Computed values

| crystal | symmetry | case | experiment | theory | remark | result |
|---|---|---|---|---|---|---|
| ordered Cs$_{0.25}$Na$_{0.75}$C$_6$ | P$\bar{6}$m2 | - | - | r2SCAN | - | volume 14 Å³ per atom |
| CaMgBe$_4$N$_4$ | P$\bar{3}$m1 | - | - | r2SCAN | - | volume 8 Å³ per atom |
| Ca$_3$Pt$_4$Ge$_{13}$ | Pm$\bar{3}$n | (100) face | - | r2SCAN | perhaps lowered by a distortion | surface energy 0.7 J/m² |
| CdInBr$_3$ | Pnma | - | - | the study of doping limits (r2SCAN+rVV10, against HSE06's band edges) | - | p-type doping limit above the valence-band top 0.80 eV; n-type doping limit below the conduction-band bottom 1.06 eV; lower doping limit 0.80 eV |
| C40 TiSi$_2$ | - | - | TiSi2 (Fddd): density 4.043 g/cm³ | PBEsol | - | density 4.17 g/cm³; energy above competing phases 15 meV/atom; states at Fermi level 0.42 per eV per atom |
| Zr$_{10}$Ga$_4$Sn$_3$ | P31m | - | - | r2SCAN | - | net moment 0.0 μB per atom |
| ordered Cd$_{0.5}$Zn$_{0.5}$Se$_{0.5}$S$_{0.5}$ | P222$_1$ | - | Cd0.5Zn0.5Se0.5S0.5 (wurtzite, P63mc): band gap 2.43 eV (film, 300 K, optical transmission) | G0W0 with spin-orbit coupling | - | calculated band gap 2.3 eV |
| PbLu5Y6O18 | Pm | temperature: 1600 | - | PET-MAD, by classical dynamics | - | mean linear thermal expansion from 300 K to 1600 K in dynamics under a universal potential 11.6 10⁻⁶/K |
| LiNbO$_2$ | Cm | - | - | HSE06 | - | calculated least direct gap 1.94 eV; calculated band gap with spin-orbit coupling 1.45 eV |
| Ti$_2$TaSiB$_2$ | Cmcm | (113) face | - | r2SCAN | - | surface energy 2.5 J/m² |
| Pt$_3$AuHgIn | C2/m | - | - | r2SCAN | - | density 17.68 g/cm³; energy above competing phases 82 meV/atom; cohesive energy 4.12 eV/atom; states at Fermi level 0.45 per eV per atom |
| Tl$_2$Zr$_2$O$_7$ | Fd$\bar{3}$m | - | - | HSE06 | - | calculated least direct gap 0.64 eV; calculated band gap with spin-orbit coupling 0.42 eV |
| WSi$_2$P$_4$ | P6$_3$/mmc | - | - | r2SCAN | - | density 4.51 g/cm³; energy above competing phases -20 meV/atom; cohesive energy 4.72 eV/atom |
| monoclinic YNiO$_3$ | - | - | - | r2SCAN+U | - | net moment 0.2 μB per atom |
| MgIr5Ag2 | P2/m | - | - | r2SCAN | - | net moment 0.0 μB per atom |
| K$_3$Fe$_2$Co$_{10}$As$_{36}$ | P1 | - | - | r2SCAN | the magnetic order is undecided | net moment 0.0 μB per atom |